trigonal C<sub>8</sub>Si<sub>7</sub>Sn (P3m1), +1.2% biaxial strain parallel to (0001)
functional: PET-MAD-S 1.6 (machine-learned potential)
volume: 11 Å³ per atom

cubic Cs<sub>2</sub>F<sub>6</sub>Pd (Fm-3m), -2% [111] uniaxial strain
functional: r2SCAN meta-GGA
energy relative to the unstrained cell: 0.746 meV/atom
uniaxial stress, positive in tension: -0.422 GPa

B2 MgRh
functional: r2SCAN meta-GGA
volume: 15 Å³ per atom
measured: volume 14.88 Å³/atom (diffraction)

tetragonal AlMg (P4/mmm)
functional: MS2
density of states within about 0.4 eV of the Fermi level: 0.395 states/eV per atom